{"compound": "zinc-blende CdTe", "space_group": "F-43m", "system": "(110) surface, 4.7 Å film", "method": "DFT-LDA", "calculated smallest valence-to-conduction band gap at the same k-point [eV]": 1.811, "expt.": "bulk CdTe (sphalerite, F-43m): band gap 1.5 eV (at Γ)"}
{"compound": "monoclinic InSe", "system": "ultrathin sheet, 2-layer stack", "method": "r2SCAN+D3(BJ)", "calculated smallest valence-to-conduction band gap at the same k-point [eV]": 2.071, "expt.": "bulk InSe (rhombohedral, R3m): smallest direct gap 1.35 eV"}
{"compound": "GaAsP₂", "space_group": "Cm, no. 8", "system": "ultrathin sheet, 1-layer slab", "method": "PBE0@PBE", "calculated smallest valence-to-conduction band gap at the same k-point [eV]": 1.801}
{"compound": "gamma-SnF₂", "space_group": "P4₁2₁2, no. 92", "method": "PBE0@PBE", "calculated smallest valence-to-conduction band gap at the same k-point [eV]": 5.544}
{"compound": "GeSSe", "space_group": "P3m1, no. 156", "system": "ultrathin sheet, 2-layer stack", "method": "HSE06 hybrid DFT", "calculated smallest valence-to-conduction band gap at the same k-point [eV]": 1.201}
{"compound": "δ-GaSe", "space_group": "P63mc", "system": "sheet, 4 layers", "method": "SCAN", "calculated smallest valence-to-conduction band gap at the same k-point [eV]": 1.493, "expt.": "GaSe (P63mc): band gap 3.5 eV (film, 1 layer, 77 K, scanning tunnelling spectroscopy)"}
{"compound": "SnGeSi4", "space_group": "P3m1", "system": "(11-20) surface, 8.1 Å film, hydrogen-capped", "method": "GGA-PBE", "calculated smallest valence-to-conduction band gap at the same k-point [eV]": 1.208}
{"compound": "GeSe2", "space_group": "Fdd2", "system": "(010) surface, 21.3 Å film", "method": "PBE0@PBE", "calculated smallest valence-to-conduction band gap at the same k-point [eV]": 3.083, "expt.": "bulk GeSe2 (P21/c): band gap 2.5 eV (crystalline)"}
{"compound": "Ga₂Al₃Sb₅ (100)", "space_group": "C2, no. 5", "system": "19.4 Å thick", "method": "PW91", "calculated smallest valence-to-conduction band gap at the same k-point [eV]": 0.628}
{"compound": "cubic BaF2", "space_group": "Fm-3m", "system": "(111) surface, 10.8 Å film", "method": "GGA-PBEsol", "calculated smallest valence-to-conduction band gap at the same k-point [eV]": 6.144, "expt.": "bulk BaF2 (fluorite, Fm-3m): smallest direct gap 11.0 eV (single crystal, Γ15-Γ1 interband transition, above exciton peak, reflection spectra)"}
{"compound": "InAlO₃ (100)", "space_group": "C2/m, no. 12", "system": "12.6 Å thick", "method": "PBE+D3(BJ)", "calculated smallest valence-to-conduction band gap at the same k-point [eV]": 2.603}
{"compound": "InGaP₂", "space_group": "P3m1, no. 156", "method": "HSE06 hybrid DFT", "calculated smallest valence-to-conduction band gap at the same k-point [eV]": 1.450, "expt.": "Ga0.5In0.5P (alloy, F-43m): band gap 1.9 eV (298 K, direct, disordered, lattice-matched to GaAs, spectroscopic ellipsometry)"}